First-principles data

PBEsol run on orthorhombic HfO2 (space group Pbcn) finished: volume per atom = 12.0 Å³/atom [lab value: HfO2 (P21/c): volume 11.53 Å³/atom (diffraction)]
PET-OMat-S (machine-learned potential) run on monoclinic Al2NiCo (space group Pm), -0.8% biaxial strain in the (001) plane finished: volume per atom = 12.2 Å³/atom
LDA run on tetragonal LiSbO2 (space group P4mm), +0.8% uniaxial strain along [110] finished: volume per atom = 13.8 Å³/atom
PBEsol run on tetragonal Bi2ScS4I (space group P4/mmm) finished: volume per atom = 32.5 Å³/atom
PBE+D3(BJ) run on rhombohedral GaInSe2Te (space group R3m) finished: volume per atom = 24.6 Å³/atom
MACE-MPA-0+D3(BJ) (machine-learned potential) run on tetragonal Hf2CaPbO6 (space group P4/mmm) finished: volume per atom = 13.9 Å³/atom
rev-vdW-DF2 run on orthorhombic GaB3N3P (space group Pmm2) finished: volume per atom = 11.8 Å³/atom
PET-OMat-S (machine-learned potential) run on monoclinic AlGa5PAs5 (space group Pm) finished: volume per atom = 23.3 Å³/atom
PET-OMat-S (machine-learned potential) run on Cu2MnGaTe4 (space group I-4), -0.8% biaxial strain in the (001) plane finished: volume per atom = 27.7 Å³/atom
PBEsol run on Cu2HfVO4 (space group P4/mmm) finished: volume per atom = 10.0 Å³/atom
SevenNet-0+D3(BJ) (machine-learned potential) run on cubic TaCaSbO6 (space group F-43m) finished: volume per atom = 13.5 Å³/atom
PBE run on trigonal Ga3SbAs2 (space group P3m1) finished: volume per atom = 25.9 Å³/atom
PBEsol run on orthorhombic VHfSe4 (space group Cmmm), +2% uniaxial strain along [100] finished: volume per atom = 22.9 Å³/atom
LAK run on cubic AlRuCo (space group F-43m) (remark: doubtful) finished: volume per atom = 16.4 Å³/atom
PET-OMat-S (machine-learned potential) run on orthorhombic Co2Ir (space group Immm), +3% biaxial strain in the (010) plane finished: volume per atom = 12.3 Å³/atom
PBE run on Ta3NbC4 (space group Cmmm) finished: volume per atom = 11.1 Å³/atom
r²SCAN+SOC run on orthorhombic W2Ta (space group Fmmm) finished: volume per atom = 16.5 Å³/atom
PBEsol run on MnPtGa (space group P63/mmc), -1% uniaxial strain along [1-100] finished: volume per atom = 14.2 Å³/atom [lab value: unstrained MnPtGa (P63/mmc): volume 15.08 Å³/atom (diffraction)]
LDA run on MnIn2TiO6 (space group P-6m2) finished: volume per atom = 11.4 Å³/atom
PBEsol run on Li4NbO4 (space group I4/m), +3% uniaxial strain along [100] finished: volume per atom = 10.7 Å³/atom
PET-MAD-S 1.6 (machine-learned potential) run on tetragonal Y3Si6N11 (space group P4bm), -2.25% biaxial strain in the (110) plane finished: volume per atom = 11.4 Å³/atom
PBEsol run on Rb2WCl6 (space group Fm-3m) finished: volume per atom = 26.6 Å³/atom [lab value: volume 27.42 Å³/atom (293 K, diffraction)]
optB88-vdW run on trigonal Cu2SrSb2 (space group P-3m1) finished: volume per atom = 25.7 Å³/atom
rev-vdW-DF2 run on AsI3 (space group R-3), at 1 GPa finished: volume per atom = 34.8 Å³/atom [lab value: AsI3 (R-3) at ambient pressure: volume 40.19 Å³/atom (diffraction)]
PBEsol run on monoclinic Ta2ZrHfO8 (space group Pm), -1.5% uniaxial strain along [100] finished: volume per atom = 10.9 Å³/atom
SevenNet-0 (machine-learned potential) run on tetragonal Co6NbTi (space group P4/mmm), +1% uniaxial strain along [001] finished: volume per atom = 11.9 Å³/atom
rev-vdW-DF2 run on trigonal PbSi3C3Sn (space group P3m1) finished: volume per atom = 15.6 Å³/atom
PET-OMAD-S (machine-learned potential) run on rhombohedral Ga3PO7 (space group R3m) finished: volume per atom = 11.1 Å³/atom [lab value: volume 11.06 Å³/atom (293 K, diffraction)]
PET-MAD-S 1.6 (machine-learned potential) run on rhombohedral AlGa5As6 (space group R3), +2.4% biaxial strain in the (0001) plane finished: volume per atom = 23.8 Å³/atom
PBEsol run on trigonal Sn4Cu2AuCo (space group P3m1), -3% uniaxial strain along [11-20] finished: volume per atom = 18.6 Å³/atom
vdW-DF-C09 run on rhombohedral InBAsSb (space group R3m) finished: volume per atom = 21.4 Å³/atom
PET-OMat-S (machine-learned potential) run on tetragonal FeNi (space group P4/nmm), +2% biaxial strain in the (110) plane finished: volume per atom = 11.3 Å³/atom [lab value: unstrained FeNi (P4/mmm): volume 11.49 Å³/atom (diffraction)]